* NaBaAgSnSe4 [I-4]: SevenNet-0 (machine-learned potential) (remark: without LO-TO splitting) highest Γ-point phonon frequency 196 cm^-1
* TlIrTe2 [P-3m1]: SevenNet-0 (machine-learned potential) (remark: without LO-TO splitting) highest Γ-point phonon frequency 128 cm^-1
* CsAgHfF6 [P312], +4.5% shear strain between [1-100] and [11-20]: r²SCAN (remark: without LO-TO splitting) highest Γ-point phonon frequency 576 cm^-1
* Al6P5As [Pmm2]: PET-OMAD-S (machine-learned potential) (remark: without LO-TO splitting) highest Γ-point phonon frequency 452 cm^-1
* YInO3 (yttrium indium oxide) [Pnma], (001)-plane biaxial strain: +3%, cell clamped out of plane: r²SCAN (remark: without LO-TO splitting) highest Γ-point phonon frequency 580 cm^-1; vs experiment: unstrained YInO3 (P63cm): highest zone-centre phonon 611 cm⁻¹ (powder, 295 K, Raman)
* ordered Sn0.5Ge0.5 [C2/m], at a pressure of 8 GPa: PET-OMat-S (machine-learned potential) (remark: without LO-TO splitting) highest Γ-point phonon frequency 299 cm^-1
* Ba2HfSe4 [I4/mmm], biaxial ε∥ = +0.5%, (001) plane: PET-OMAD-S+D3(BJ) (machine-learned potential) (remark: without LO-TO splitting) highest Γ-point phonon frequency 252 cm^-1
* Cu2CdSiS4 [Pmn21], under uniaxial strain of +1.5% in the [010] direction, other dimensions fixed: PBEsol (remark: without LO-TO splitting) highest Γ-point phonon frequency 503 cm^-1
* NiB4 [R-3m]: HSE06 (remark: without LO-TO splitting) highest Γ-point phonon frequency 986 cm^-1
* MgMn2Au3 [P4/mmm]: r²SCAN (remark: not the ground state; without LO-TO splitting) highest Γ-point phonon frequency 241 cm^-1
* Ti6Nb3NiPd2 [Cmmm]: r²SCAN (remark: without LO-TO splitting) highest Γ-point phonon frequency 265 cm^-1
* InGaNAs [R3m], biaxial ε∥ = -1%, (0001) plane: MACE-MPA-0 (machine-learned potential) (remark: without LO-TO splitting) highest Γ-point phonon frequency 465 cm^-1
* CsRbZnTe [F-43m]: PBEsol (remark: without LO-TO splitting) highest Γ-point phonon frequency 82 cm^-1
* Cd5SSe3Te [R3m], at a pressure of 8 GPa: r²SCAN (remark: without LO-TO splitting) highest Γ-point phonon frequency 317 cm^-1
* ordered AlAs0.25P0.75 [Amm2]: GFN1-xTB (tight binding) (remark: without LO-TO splitting) highest Γ-point phonon frequency 384 cm^-1
* LuInSi2O7 [C2]: MACE-MPA-0 (machine-learned potential) (remark: without LO-TO splitting) highest Γ-point phonon frequency 1076 cm^-1
* SnGeSi [P3m1], biaxial ε∥ = +1%, (0001) plane: PBEsol (remark: without LO-TO splitting) highest Γ-point phonon frequency 444 cm^-1
* Pb4HgSe2Te3 [R3m]: MACE-MPA-0 (machine-learned potential) (remark: without LO-TO splitting) highest Γ-point phonon frequency 140 cm^-1
* LaCuO [P4/nmm], same cell size and shape as LaAuO: SevenNet-0 (machine-learned potential) (remark: without LO-TO splitting) highest Γ-point phonon frequency 416 cm^-1
* CsC2O2 [C2/m], under uniaxial strain of +2.4% in the [010] direction, other dimensions fixed: PBEsol (remark: without LO-TO splitting) highest Γ-point phonon frequency 1769 cm^-1
* In2Ga4NP4As [P1], (100)-plane biaxial strain: +1%, cell clamped out of plane: HSE06 (remark: without LO-TO splitting) highest Γ-point phonon frequency 533 cm^-1
* Co2GaGe2 [P-3m1]: SevenNet-l3i5 (machine-learned potential) (remark: without LO-TO splitting) highest Γ-point phonon frequency 288 cm^-1
* Fe2AlB2 MAB phase: MACE-MPA-0 (machine-learned potential) (remark: without LO-TO splitting) highest Γ-point phonon frequency 880 cm^-1
* ScB3N4 [P-4m2]: PBEsol (remark: without LO-TO splitting) highest Γ-point phonon frequency 1075 cm^-1
* InAl2NAs2 [P3m1]: PBEsol (remark: without LO-TO splitting) highest Γ-point phonon frequency 672 cm^-1
* Ba4PtP [P2/m]: PBEsol (remark: without LO-TO splitting) highest Γ-point phonon frequency 210 cm^-1
* Pb4SnTe5 [Immm]: LDA (remark: without LO-TO splitting) highest Γ-point phonon frequency 117 cm^-1
* ScSeF [C2/m], biaxial ε∥ = +2.25%, (001) plane: r2SCAN+D3(BJ) (remark: without LO-TO splitting) highest Γ-point phonon frequency 378 cm^-1
* Au2AgZn [P4/mmm], at a pressure of 12 GPa: HISS (remark: without LO-TO splitting) highest Γ-point phonon frequency 203 cm^-1
* Y2In3Ga3P8 [P3m1]: PET-OMat-S (machine-learned potential) (remark: without LO-TO splitting) highest Γ-point phonon frequency 365 cm^-1
* Pb2SnNbO6 [R3m]: PBEsol (remark: without LO-TO splitting) highest Γ-point phonon frequency 605 cm^-1
* ZnCu2GeTeSe3 [Cm]: PBEsol (remark: without LO-TO splitting) highest Γ-point phonon frequency 250 cm^-1